Computed values

Sc4OsCl4 (C2/c) / HSE06 / computed least direct gap 1.47 eV
ZnCu2SiTeS3 (Cm, No. 8) / HSE06 / computed least direct gap 1.93 eV / density 4.56 g/cm³ / energy above competing phases 46 meV/atom
sodium yttrium oxide (NaYO2) (C2/c, No. 15) / HSE06 / computed least direct gap 5.99 eV / computed band gap with spin-orbit coupling 5.97 eV
BeMgTe2 (I-42d, No. 122) / HSE06 / computed least direct gap 2.86 eV
Al3AgAs2Te2 (P-4m2, No. 115) / HSEsol / computed least direct gap 1.55 eV / computed band gap with spin-orbit coupling 1.38 eV / density 4.75 g/cm³ / energy above competing phases 31 meV/atom
La6BO6N3 (Cmcm, No. 63) / HSE06 / computed least direct gap 2.02 eV / computed band gap with spin-orbit coupling 2.02 eV
InSbTe3 (R3m, No. 160) / r2SCANh / computed least direct gap 1.18 eV / density 6.18 g/cm³ / energy above competing phases 38 meV/atom
AlLa3S6 (Cmc21, No. 36) / HSE06+D3 / computed least direct gap 3.01 eV / density 4.24 g/cm³ / energy above competing phases 41 meV/atom
K2NiF4-type ZrBa2S4 / r2SCAN+rVV10 / computed least direct gap 1.04 eV
Mg2Ge2As3P (C2) / HSE06 / computed least direct gap 1.83 eV
zirconium nickel stannide half-Heusler / HSE06 / computed least direct gap 1.23 eV / density 7.88 g/cm³ / energy above competing phases -190 meV/atom; vs experiment: smallest direct gap = 1.0 eV (half-Heusler, single crystal, optical reflectivity with Kramers-Kronig analysis), density = 7.81 g/cm³ (MgAgAs type, X-ray density, X-ray powder diffraction)
La-438 (La4Ni3O8) (I4/mmm, No. 139) / r2SCAN+U / computed least direct gap 1.20 eV